Simulation summary

Calculations on Al-site Ge (GeAl) (site 2 of 8) in Al$_{12}$NbZr$_3$ (#99) (1-in-24 replacement) with r2SCAN meta-GGA yield a lattice constant a of 3.973 Å, a lattice constant c of 17.09 Å, a mean distance from the doped site to its 12 nearest neighbours of 2.855 Å and a change in volume per atom of 0.108 %.
Calculations on As substituting for Te (next to 2 Mo and 1 V) in V2WMoTe8 (Pmm2) (1 in 16) with rVV10 yield a lattice constant a of 3.604 Å, a lattice constant b of 13.76 Å, a lattice constant c of 6.302 Å, a mean distance from the doped site to its 3 nearest neighbours of 2.540 Å and a change in volume per atom of -1.240 %.
With r2SCAN meta-GGA, we obtain for ordered In$_{0.4}$Al$_{0.6}$P$_{0.2}$As$_{0.8}$ (#160) a lattice constant a of 4.101 Å and a lattice constant c of 50.51 Å.
Calculations on AgPt$_2$Se$_3$ (#164) with r2SCAN meta-GGA yield a lattice constant a of 7.424 Å and a lattice constant c of 5.247 Å.
With r2SCAN meta-GGA, we obtain for Hf-site In (InHf) in Hf$_2$Ge (#140) (1-in-16 replacement) a lattice constant a of 6.622 Å, a lattice constant c of 5.287 Å, a mean distance from the doped site to its 15 nearest neighbours of 3.243 Å and a change in volume per atom of 0.615 %.
With r2SCAN meta-GGA, we obtain for Pt$_5$Y$_2$Si$_2$ (#123) a lattice constant a of 4.149 Å and a lattice constant c of 8.963 Å.
Calculations on Ti$_8$C$_3$N$_5$ (#2) with r2SCAN meta-GGA yield a lattice constant a of 3.015 Å, a lattice constant b of 5.224 Å and a lattice constant c of 10.02 Å.
Calculations on BiSnSc$_4$N$_2$ (#187) with r2SCAN meta-GGA yield a lattice constant a of 3.339 Å, a lattice constant c of 14.36 Å, a density of 6.413 g/cm³, a mean distance to the nearest neighbour of 2.459 Å and a shortest distance between two atoms of 2.235 Å.
With r2SCAN meta-GGA, we obtain for Ga$_4$N$_2$PSb (#25) a lattice constant a of 3.629 Å, a lattice constant b of 3.683 Å and a lattice constant c of 10.17 Å.
With r2SCAN meta-GGA, we obtain for Mn substituting for Mo (14-fold site) in Nb4Mo3Rh (Pmmm) (1 in 12) a lattice constant a of 3.212 Å, a lattice constant b of 4.535 Å, a lattice constant c of 8.981 Å, a mean distance from the doped site to its 14 nearest neighbours of 2.927 Å and a change in volume per atom of -0.851 %.
Calculations on Ba-site Lu (LuBa) (10-fold site) in IrBaO$_3$ (#15) (1-in-6 replacement) with DFT (PBEsol) yield a lattice constant a of 5.699 Å, a lattice constant b of 9.796 Å, a lattice constant c of 14.15 Å, a mean distance from the doped site to its 10 nearest neighbours of 2.603 Å and a change in volume per atom of -1.701 %.
With r2SCAN meta-GGA, we obtain for SnZn$_5$Sc$_6$ (#65) a lattice constant a of 4.764 Å, a lattice constant b of 14.33 Å, a lattice constant c of 6.731 Å, a density of 5.172 g/cm³, a mean distance to the nearest neighbour of 2.849 Å and a shortest distance between two atoms of 2.824 Å.
Calculations on S substituting for As in In2AsSb (P4/nmm) (1 in 8) with r2SCAN meta-GGA yield a lattice constant a of 5.801 Å, a lattice constant c of 6.364 Å, a mean distance from the doped site to its 5 nearest neighbours of 2.837 Å and a change in volume per atom of 0.016 %.
Experimentally, CdPo (F-43m) has a = 6.665 Å and a density of 7.2 g/cm³ (sphalerite). With r2SCAN meta-GGA, we obtain for CdPo (#216) a lattice constant a of 6.753 Å, a density of 6.933 g/cm³, a mean distance to the nearest neighbour of 2.924 Å and a shortest distance between two atoms of 2.924 Å.
Calculations on ordered W$_{0.5}$Mo$_{0.5}$S$_{0.75}$Te$_{1.25}$ (#156) with r2SCAN+rVV10 yield a lattice constant a of 3.398 Å and a lattice constant c of 27.08 Å.
As measured, InSe (P-6m2) has a = 4.005, c = 16.64 Å (X-ray diffraction). As measured, InSe (phase not stated) has a density of 5560 kg/m³. Calculations on epsilon-InSe (#187) with r2SCAN+D3(BJ) yield a lattice constant a of 4.024 Å, a lattice constant c of 16.88 Å, a density of 5.439 g/cm³, a mean distance to the nearest neighbour of 2.645 Å and a mean spacing of the layers of 8.440 Å.